DFT results

Mn2Fe3, (100) film, about 10 Å thick ({211} on the underlying cubic axes), with Cr for the outermost Mn
functional: PW91
remark: doubtful
N(E) within ~0.2 eV of EF: 1.552 states/eV per atom

cubic CsPbBr3 [Pm-3m]
functional: PET-OMAD-S+D3(BJ) (machine-learned potential)
average volume per atom: 38.9 Å³/atom
experiment: volume = 40.45 Å³/atom (diffraction)

(010) Pb5S4Se surface [C2/m, #12], 6.4 Å film
functional: rSCAN
ionization potential: 4.62 eV

ScInN2 [P4/mmm, #123], Ti atom occupying a Sc lattice site (TiSc), 1 in 8
functional: GGA-PBE
remark: doubtful
net spin magnetisation per cell: 0.311 μB
maximum site-projected spin moment: 0.112 μB